First-principles data

[PBEsol] marcasite FeTe2 (Pnnm), (001) surface, 5.8 Å film (remark: doubtful): work function φ = 4.70 eV
[r²SCAN+SOC] face-centered cubic Pt, (001)-oriented surface, 5.9 Å film: work function φ = 5.64 eV; vs measured: Pt (Fm-3m): work function = 5.7 eV (approximate mid-value of reported values)
[PBEsol] In, (001) film, about 7 Å thick, with Ni for the outermost In: work function φ = 4.15 eV
[PBEsol] SrNi2As2, slab cut parallel to the (101) plane, about 8 Å thick (on the ordered crystal's own axes), with Sb for the outermost As: work function φ = 4.45 eV
[r²SCAN] AgAl (R-3m), (0001)-oriented surface, 9.0 Å film: work function φ = 4.64 eV
[PBE] HfSeTe (P3m1), nanosheet, 1 layer: work function φ = 4.30 eV
[SCAN] IrMoO5 (Amm2), (110) surface, 6.8 Å film: work function φ = 6.51 eV
[rev-vdW-DF2] GeBiSbTe4 (Pm), nanosheet, 2 layers (remark: doubtful): work function φ = 5.40 eV
[rSCAN] NbRuAl2 (I-4m2), (100)-oriented surface, 5.9 Å film: work function φ = 4.57 eV
[LDA] HfSbCl (P3m1), nanosheet, 1 layer (remark: doubtful): work function φ = 4.22 eV
[MS2] rock-salt ScBi (Fm-3m), (001) surface, 5.9 Å film (remark: doubtful): work function φ = 4.14 eV
[PBE] ordered Hf0.5Zr0.5Si2 (Pmma), (100)-oriented surface, 5.5 Å film: work function φ = 4.30 eV
[PBE] Ta2NbC3 (Immm), (001)-oriented surface, 14.3 Å film: work function φ = 4.12 eV
[PBEsol] Co2CdSi (P4/mmm), (110) surface, 7.9 Å film: work function φ = 4.61 eV
[PBEsol] Nb3S3Te2Se, nanosheet (remark: doubtful): work function φ = 5.09 eV
[WC] B2 CoFe, (110)-oriented surface, 8.0 Å film: work function φ = 4.74 eV
[PBEsol] Ta4V (Fmmm), (010)-oriented surface, 9.2 Å film: work function φ = 4.87 eV
[PBEsol] CuZnAl4 (I422), (100)-oriented surface, 12.4 Å film: work function φ = 4.36 eV
[LDA] L10 NiFe, (110)-oriented surface, 3.5 Å film: work function φ = 4.72 eV
[PBEsol] Ni3Au2 (R-3m), (10-11)-oriented surface, 4.7 Å film: work function φ = 5.14 eV
[PBE] TaN (P-62m), (10-11)-oriented surface, 7.3 Å film: work function φ = 4.15 eV; vs measured: TaN (phase not stated): work function = 4.3 eV (film, approximate, gate metal)
[PBE] NiAs-type MoN (P63/mmc), (10-10)-oriented surface, 7.5 Å film: work function φ = 3.64 eV; vs measured: MoN (phase not stated): work function = 5.33 eV (capacitor top electrode material)
[PBEsol] cubic TiH2, (111)-oriented surface, 7.7 Å film: work function φ = 4.25 eV
[LDA] Bi3SbSe3Te3, I on the Se site (next to 3 Bi) in a sheet, 1 in 6: work function φ = 4.61 eV
[PBE] CaMg, slab cut parallel to the (11-20) plane, about 7 Å thick ({110} on the underlying cubic axes), with Sr for the outermost Ca: work function φ = 2.34 eV
[PBEsol] Y2Ni2Ge, slab cut parallel to the (100) plane, about 8 Å thick (on the ordered crystal's own axes): work function φ = 3.56 eV
[rev-vdW-DF2] Si3CGe2 (I-4m2), (100)-oriented surface, 7.2 Å film: work function φ = 4.86 eV
[WC] NiP (Pbca), (010) surface, 10.3 Å film: work function φ = 5.09 eV
[optB88-vdW] RhCo (Pmmn), (100)-oriented surface, 5.2 Å film: work function φ = 4.57 eV
[PBEsol] tetragonal FeTe (P4/nmm), sheet, 1 layer: work function φ = 4.29 eV; vs measured: FeTe (P4/nmm): work function = 4.43 eV (film, 10 layers, (001) face, UPS)
[PBE] MoPtNi (Imm2), (100)-oriented surface, 4.0 Å film: work function φ = 4.56 eV
[r²SCAN] TiSe2, nanosheet: work function φ = 5.43 eV